GaIn₂P₃ (#4), Pb atom occupying an In lattice site (site 2 of 2), 1 in 8 by r2SCAN meta-GGA => unit cell dimension a 4.070 Å, length of lattice vector b 6.671 Å, cell parameter along the c axis 10.89 Å, average bond length at the dopant site (4 nearest neighbors) 2.685 Å, change in average atomic volume 1.696 %
Al₄As₃Ga₂P₃ (#156), Si atom occupying a Ga lattice site (site 1 of 2), 1 in 8 by r2SCAN meta-GGA => unit cell dimension a 3.931 Å, cell parameter along the c axis 19.36 Å, average bond length at the dopant site (4 nearest neighbors) 2.341 Å, change in average atomic volume -0.191 %
Ga₈Sr₃ (#12), Cd atom occupying a Ga lattice site (site 2 of 4), 1 in 24 by r2SCAN meta-GGA => unit cell dimension a 6.303 Å, length of lattice vector b 26.03 Å, cell parameter along the c axis 4.389 Å, average bond length at the dopant site (3 nearest neighbors) 2.633 Å, change in average atomic volume 0.797 %
rhombohedral AlBiO₃ (#161), Li atom occupying a Bi lattice site, 1 in 8 by r2SCAN meta-GGA => unit cell dimension a 5.333 Å, cell parameter along the c axis 13.18 Å, average bond length at the dopant site (6 nearest neighbors) 2.321 Å, change in average atomic volume -2.402 %
Mg₂Se₃TeZn₂ (#8), Sb atom occupying a Se lattice site (next to 1 Mg and 3 Zn), 1 in 12 by r2SCAN meta-GGA => unit cell dimension a 13.76 Å, length of lattice vector b 4.232 Å, cell parameter along the c axis 7.355 Å, average bond length at the dopant site (4 nearest neighbors) 2.684 Å, change in average atomic volume 1.588 %
CrCoGe (P63/mmc), As substituting for Ge, 1 in 12 by DFT (PBEsol) => unit cell dimension a 4.043 Å, cell parameter along the c axis 5.013 Å, average bond length at the dopant site (11 nearest neighbors) 2.533 Å, change in average atomic volume 0.036 %
EuNiSi₂ (#63), Sr atom occupying a Eu lattice site, 1 in 8 by DFT (PBEsol) (remark: not the ground state) => unit cell dimension a 4.098 Å, length of lattice vector b 16.36 Å, cell parameter along the c axis 3.997 Å, average bond length at the dopant site (15 nearest neighbors) 3.154 Å, change in average atomic volume 0.824 %
Li3TaO4 (P2/c), Mg substituting for Li (site 3 of 3), 1 in 12 by DFT (PBEsol) => unit cell dimension a 5.124 Å, length of lattice vector b 6.004 Å, cell parameter along the c axis 5.128 Å, average bond length at the dopant site (6 nearest neighbors) 2.081 Å, change in average atomic volume 0.317 %
LaRu₂Sb₂ (#67), Pt atom occupying a Ru lattice site (5-fold site), 1 in 12 by r2SCAN meta-GGA => unit cell dimension a 6.451 Å, length of lattice vector b 6.454 Å, cell parameter along the c axis 10.44 Å, average bond length at the dopant site (5 nearest neighbors) 2.681 Å, change in average atomic volume 0.434 %
D019 Fe₃Ga (#194) by DFT (PBEsol) => unit cell dimension a 5.093 Å, cell parameter along the c axis 4.110 Å
S₂Te₅Zn₇ (#160), Se atom occupying a S lattice site (site 1 of 2), 25% Se by HSE06 hybrid DFT => unit cell dimension a 4.222 Å, cell parameter along the c axis 72.32 Å, average bond length at the dopant site (4 nearest neighbors) 2.525 Å, change in average atomic volume 0.930 %
AsLiSr (#62) by HSE06 hybrid DFT => unit cell dimension a 7.625 Å, length of lattice vector b 4.508 Å, cell parameter along the c axis 8.077 Å, density 4.055 g/cm3, avg. NN distance rNN 2.833 Å, smallest interatomic separation 2.674 Å; vs experiment: a = 7.646, b = 4.516, c = 8.04 Å (295 K, diffraction, on the paper's own axes)
AgO₂Rb (#63) by r2SCAN meta-GGA => unit cell dimension a 4.568 Å, length of lattice vector b 12.45 Å, cell parameter along the c axis 5.949 Å, density 4.423 g/cm3, avg. NN distance rNN 2.203 Å, average distance between Rb and its 6 nearest neighbours 2.906 Å
TaPd2, (001) film, about 12 Å thick by DFT (PBEsol) => unit cell dimension a 3.338 Å, avg. NN distance rNN 2.716 Å, thickness between the outermost atoms 11.00 Å
IrV₃Zr₂ (#166), Ta atom occupying a vanadium lattice site, 1 in 12 by r2SCAN meta-GGA => unit cell dimension a 5.206 Å, cell parameter along the c axis 12.82 Å, average bond length at the dopant site (6 nearest neighbors) 2.658 Å, change in average atomic volume 1.430 %
KTlSe2 (I4/mcm), Hg substituting for Tl, 1 in 8 by r2SCAN meta-GGA => unit cell dimension a 8.093 Å, cell parameter along the c axis 7.184 Å, average bond length at the dopant site (4 nearest neighbors) 2.706 Å, change in average atomic volume -0.544 %
As₄Ba₃Mg₂ (#12) by r2SCAN meta-GGA => unit cell dimension a 17.20 Å, length of lattice vector b 4.578 Å, cell parameter along the c axis 7.341 Å, density 4.722 g/cm3, avg. NN distance rNN 2.860 Å, angle β between the conventional lattice vectors a and c 112.3 deg
NiRuScZn (#216), Hf atom occupying a Sc lattice site, 1 in 8 by r2SCAN meta-GGA => unit cell dimension a 6.094 Å, average bond length at the dopant site (8 nearest neighbors) 2.637 Å, change in average atomic volume 0.275 %
NiO₆PtSr₂ (#148) by r2SCAN meta-GGA => unit cell dimension a 5.579 Å, cell parameter along the c axis 13.10 Å
PSi (#166) by HSE06+D3 => unit cell dimension a 3.511 Å, cell parameter along the c axis 23.05 Å, density 2.391 g/cm3, avg. NN distance rNN 2.254 Å, average layer spacing d_avg 7.684 Å; vs experiment: PSi (Cmc21): density = 2.4 g/cm³ (powder)
V3WMn4 (Pmmm), Fe substituting for Mn (next to 6 Mn, 6 V and 2 W), 1 in 16 by r2SCAN meta-GGA (remark: doubtful) => unit cell dimension a 2.972 Å, length of lattice vector b 4.252 Å, cell parameter along the c axis 8.535 Å, average bond length at the dopant site (14 nearest neighbors) 2.768 Å, change in average atomic volume 11.70 %
GeIrNi₇Si₇ (#6) by r2SCAN meta-GGA => unit cell dimension a 5.192 Å, length of lattice vector b 3.358 Å, cell parameter along the c axis 11.39 Å, angle β between the conventional lattice vectors a and c 90.06 deg
ClNZr, 2D form by r2SCAN meta-GGA => unit cell dimension a 3.542 Å, length of lattice vector b 4.127 Å, thickness between the outermost atoms 5.653 Å
In4Ga4P3As5 (P3m1), Si substituting for Ga (site 3 of 4), 1 in 12 by r2SCAN meta-GGA => unit cell dimension a 4.102 Å, cell parameter along the c axis 27.04 Å, average bond length at the dopant site (4 nearest neighbors) 2.409 Å, change in average atomic volume 0.180 %